Within LAK, MoNi2W (Pmm2) (+1.6% biaxial strain in the (100) plane) (remark: doubtful) is found to have a mean Fermi velocity of 3.381 10⁵ m/s.
BaLi4N2 (I41/amd) (+0.5% biaxial strain in the (110) plane) was studied in PET-OMat-S (machine-learned potential), where its energy relative to the unstrained cell equals 0.183 meV/atom and its mean in-plane stress, positive in tension equals 0.401 GPa.
As measured, O2Sn (P42/mnm) has a highest zone-centre phonon of 773 cm⁻¹ (rutile (cassiterite), Raman). Within rigid-ion Morse (force field), rutile O2Sn (P42/mnm) (remark: without LO-TO splitting) is found to have a highest zone-center phonon of 857 cm-1.
Within HSE06, a freestanding sheet of SSeW (remark: doubtful: the step to a band edge, which was taken from another method's bands, may not hold here) is found to have an ionization potential of 6.20 eV.